First-principles data

With r²SCAN, we obtain for the (13-1) surface of LiAg3Mn2O6 [C2/m] a r2SCAN molecular adsorption energy of H2O of -0.82 eV.

Calculations on PaC [Fm-3m] (no spin) with r²SCAN yield a ΔHf of -0.6 eV per atom.

With r²SCAN, we obtain for Mg31Ru32AlP32 [Cm] a net magnetization of 0.0 μ_B/atom.

With HSE, we obtain for HgCd4Te5 [R3m] a calculated E_gap of 1.0 eV. As measured, HgCd4Te5 (alloy, F-43m) has a band gap of 1.05 eV (300 K, optical transmission).

With r²SCAN, we obtain for CeRuSn [C2/m] a volume of 23 Å3/atom.

Calculations on Mg2ZnTe3 [Cc] with optB86b-vdW yield a ΔHf of -0.7 eV per atom.

Calculations on Zr16BC15 [Im-3m] (no spin) with r²SCAN yield a D_calc of 6.51 g/cm3, a cohesion energy of 7.57 eV per atom and a density of states at the Fermi energy of 0.142 per eV per atom.

With r²SCAN, we obtain for SrRhSb [P21/c] an incompressibility of 54 GPa.

With HSE06 (on a learned potential's structures, which DFT didn't relax again where its forces were small, with any size correction from that potential's own relaxations, and in HSE06's lattice), we obtain for lakargiite (CaZrO3) a copper interstitial migration energy along the most favorable pathway (HSE06) of 0.454 eV.

With r2SCANh, we obtain for v_S^× in KNbS2 [P63/mmc] a net moment change per monovacancy (ΔM_vac) of 0.00 μB.

With r²SCAN, we obtain for TiCo5 [Cmmm] a maximum local magnetic moment of 1.80 μB, a volume magnetization μ0M of 1.17 T, a magnitude of the spin polarisation P at the Fermi energy of 49 % and an energy gain of the FM state over the most stable alternative spin configuration of 135 meV per magnetic atom.

With r²SCAN, we obtain for a Zr2Zn3Ga(111) slab [Fmmm] a r2SCAN molecular adsorption energy of CH4 of -0.23 eV.

With r²SCAN, we obtain for Mg16Co15Ge16As [I-42m] a volume of 16 Å3/atom.

Calculations on GaAl3N4 [Pm] with DD-r2SCANH with spin-orbit coupling yield a calculated E_gap of 5.8 eV. As measured, Al0.75Ga0.25N (alloy, wurtzite, P63mc) has a band gap of 5.25 eV (film, 300 K, deep-UV photoluminescence).

With r²SCAN, we obtain for a Ta2BS(0001) slab [P63/mmc] (slab: large) a meta-GGA (r2SCAN) adsorption energy for *N of -1.73 eV.

With r²SCAN, we obtain for v_N^× in NaCl-type GaN a net moment change per monovacancy (ΔM_vac) of 0.00 μB.

Calculations on paraelectric SrBi2Ta2O9 [I4/mmm] with r²SCAN yield a volume of 13 Å3/atom. Measurements on it find a volume of 13.85 Å³/atom (diffraction).

With r²SCAN, we obtain for Zn_i in Ba2Hf3O8 [C2/m] a binding energy of a single interstitial Zn atom of -2.95 eV, an insertion voltage for a single Zn atom of -1.47 V, a volume change on inserting one Zn atom of 10.7 Å^3 and a difference in total cell magnetic moment (with minus without one interstitial Zn atom) of 0.00 μB.

Calculations on the (101) surface of YCu6In6 [Immm] (slab: large) with RPBE yield a ΔE_ads(COOH) at the RPBE level of -1.29 eV, a ΔE_ads(HCOO) at the RPBE level of -2.19 eV and an E_ads(COOH) − E_ads(HCOO) (RPBE) of 0.895 eV.

With r2SCAN+rVV10, we obtain for PdInSb [F-43m] a net magnetization of 0.0 μ_B/atom.

Calculations on La4WSi5O18 [P1] with r²SCAN yield a ΔHf of -3.2 eV per atom.

With HSE, we obtain for Zn2Si2As3P [C2] a calculated E_gap of 1.8 eV.

Calculations on a tetragonal BaO2(001) slab (slab: large) with the study of adsorption in HSE06 (starting from r2SCAN's structures) yield an energy of fluorine adsorption with the Heyd–Scuseria–Ernzerhof (HSE06) functional of 1.221 eV.

With r2SCAN+D4, we obtain for Bi3SbTe6 [P21/m] a volume of 36 Å3/atom.